Calculated properties

According to SCAN, SeCl4 (C2/c) has a lattice constant a of 16.591 Å, a unit-cell edge length b of 10.028 Å, a length of lattice vector c of 14.940 Å and a lattice parameter β of 116.56 deg.
At the PBE0 level, La$_{3}$CuGeSe$_{7}$ (P6$_{3}$) shows a lattice constant a of 10.770 Å and a length of lattice vector c of 6.164 Å. In experiments on it, a = 10.62 Å (hexagonal).
At the RPBE level, spinel cadmium ferrite shows a lattice constant a of 8.879 Å. As measured, CdFe2O4 (Fd-3m) has a = 8.69 Å (cF56).
According to HSE06 hybrid DFT, CaC2-type lutetium dicarbide has a lattice constant a of 3.576 Å and a length of lattice vector c of 6.027 Å. In experiments on LuC2 (I4/mmm), a = 3.563, c = 5.964 Å (CaC2 type, 297 K, neutron diffraction).
At the HSE06 hybrid DFT level, mercuric sulfate (HgSO$_{4}$) (Pmn2$_{1}$) shows a lattice constant a of 6.553 Å, a unit-cell edge length b of 4.888 Å and a length of lattice vector c of 4.933 Å. As measured, it has a = 6.581, b = 4.785, c = 4.821 Å (diffraction, on the paper's own axes).
According to BEEF-vdW, rock-salt titanium nitride has a lattice constant a of 4.251 Å. In experiments on TiN (Fm-3m), a = 4.244 Å.
According to B3LYP, Y$_{5}$Sn$_{3}$ (P6$_{3}$/mcm) has a lattice constant a of 9.006 Å and a length of lattice vector c of 6.676 Å. As measured, it has a = 8.902, c = 6.536 Å (precipitate in Ti alloy).
According to HSEsol, boron nitride (BN) (F$\bar{4}$3m) has a lattice constant a of 3.584 Å. As measured, it has a = 3.62 Å (cubic).